Formula & Space group & System & measured & Functional & Remark & Result \\
\hline
211 MAX phase Ta$_2$AlC & - & - & - & DFT (PBEsol) & - & lowest zone-center optical phonon frequency (negative if imaginary) 64.29 cm^-1 \\
hexagonal Ag1 Cu1 La1 Zn3 & P$\bar{6}$m2 & - & - & DFT (r2SCAN) & - & heat of formation -0.29 eV/atom \\
rhombohedral Al3 As3 Ga4 Sb4 & R3m & - & - & DFT (r2SCAN) & doubtful: the gap is so narrow that the bands may be crossed or inverted & calculated band gap 0.04 eV \\
hexagonal Ge1 Ti1 & P$\bar{6}$m2 & - & - & rev-vdW-DF2+SOC & - & density of states within about 0.2 eV of the Fermi energy 0.686 states/eV per atom; largest single-site spin moment (m$_{max}$) 0.940 Bohr magnetons; maximum on-site orbital magnetic moment (absolute value) 0.020 Bohr magnetons \\
tetragonal Ag1 Al1 Pd2 & P4/mmm & - & - & LAK & - & heat of formation -0.56 eV/atom \\
Cs2Pb2Br3Cl3 & Cm & - & - & SOGGA & - & electron effective mass 0.63 m0 \\
tetragonal Hf2 Ni1 Ta1 & P4/mmm & - & - & DFT (r2SCAN) & - & lattice parameter a 3.090 angstrom; lattice constant c 7.502 angstrom; calculated density 13.83 g cm⁻³; avg. NN distance r$_{NN}$ 2.814 angstrom \\
monoclinic Nb1 O4 Y1 & C2/m & - & Nb1 O4 Y1 (M fergusonite (monoclinic), C2/c): highest zone-centre phonon 815 cm⁻¹ (powder, Raman-active modes only, Raman spectroscopy) & MACE-MPA-0 (machine-learned potential) & without LO-TO splitting & highest Γ-point phonon frequency 819 cm^-1 \\
monoclinic Li1 Na1 S1 Se1 Zn1 & Cm & - & - & hybrid DFT (HSE06) & - & volume per atom 19.8 A^3/atom \\
trigonal Co1 Fe2 & P$\bar{3}$m1 & -1.5% biaxial strain in the (0001) plane & - & DFT (PBEsol) & - & volume per atom 10.8 A^3/atom \\
cubic K2 O6 Te1 Zr1 & Fm$\bar{3}$m & - & - & HSE06+BSE & - & refractive index at 589 nm including excitonic effects 2.031 \\
tetragonal ordered In$_{0.5}$Ga$_{0.5}$Sb$_{0.5}$P$_{0.5}$ & P4/nmm & on the lattice of InGaSbAs & - & PET-MAD-S 1.6 (machine-learned potential) & without LO-TO splitting & highest Γ-point phonon frequency 237 cm^-1 \\
triclinic ordered Zn$_{0.25}$Cd$_{0.75}$Sb$_2$ & P1 & - & - & PET-OMat-S (machine-learned potential) & - & S-wave velocity of the polycrystalline material 1.673 km/s; θ$_D$ from elastic constants 168.2 K \\
tetragonal Br4 Pd1 & I4$_1$md & - & - & DFT (PBEsol) & - & density of states within about 0.2 eV of the Fermi energy 0.973 states/eV per atom \\
trigonal Nb1 Pt1 S2 Se2 & P$\bar{3}$m1 & - & - & HSE06+D3(BJ) & - & density of states within about 0.2 eV of the Fermi energy 0.340 states/eV per atom; Hill shear modulus 33.37 GPa; modulus of elasticity (Hill average) 83.36 GPa; elastic modulus C$_{11}$ 155.0 GPa; elastic modulus C$_{12}$ 52.42 GPa; elastic modulus C$_{13}$ 26.90 GPa \\
Mo3SiGe5 & C2 & - & - & hybrid DFT (HSE06) & doubtful: it includes the strain energy of another functional's geometry & MoSi$_2$–MoGe$_2$ mixing energy (P6222 endmembers as reference) 14.47 meV/atom \\
tetragonal Cu2 O2 Se2 Sr2 Zn1 & I4/mmm & - & band gap 2.16 eV (powder, diffuse reflectance) & HISS & - & calculated minimum direct band gap 2.512 eV \\
monoclinic Ag1 Cu3 Ir1 & Cm & +1.2% biaxial strain in the (001) plane & - & PET-OMAD-S (machine-learned potential) & - & volume per atom 13.3 A^3/atom \\
MnP-type PtGe & Pnma & -3% biaxial strain in the (001) plane & unstrained PtGe (Pnma): volume 16.08 Å³/atom (diffraction) & r²SCAN+D3(BJ)-ATM & - & volume per atom 15.8 A^3/atom \\
orthorhombic As1 Ru1 Sb1 & Pmn2$_1$ & on the lattice of NiSbAs & - & DFT (PBEsol) & - & lowest zone-center optical phonon frequency (negative if imaginary) 66.05 cm^-1 \\
rhombohedral ordered Cd$_{0.8}$Zn$_{0.2}$Se$_{0.2}$Te$_{0.8}$ & R3m & - & - & DFT (PBEsol) & - & hole eff. mass (directional harmonic avg.) 0.137 m0; Hill shear modulus 15.60 GPa; modulus of elasticity (Hill average) 41.87 GPa; elastic modulus C$_{11}$ 68.32 GPa; elastic modulus C$_{12}$ 32.91 GPa \\
hexagonal Cd1 Cl3 Rb1 & P6$_3$/mmc & - & - & r²SCAN-L & doubtful & hole eff. mass (directional harmonic avg.) 1.251 m0 \\
tetragonal Al1 Cu2 W1 & P4mm & - & - & MACE-MPA-0 (machine-learned potential) & - & heat of formation 0.02 eV/atom \\
monoclinic Ag1 La2 Rh2 & P2/m & +1.2% biaxial strain in the (001) plane & - & PET-MAD-S 1.6 (machine-learned potential) & - & volume per atom 23.7 A^3/atom \\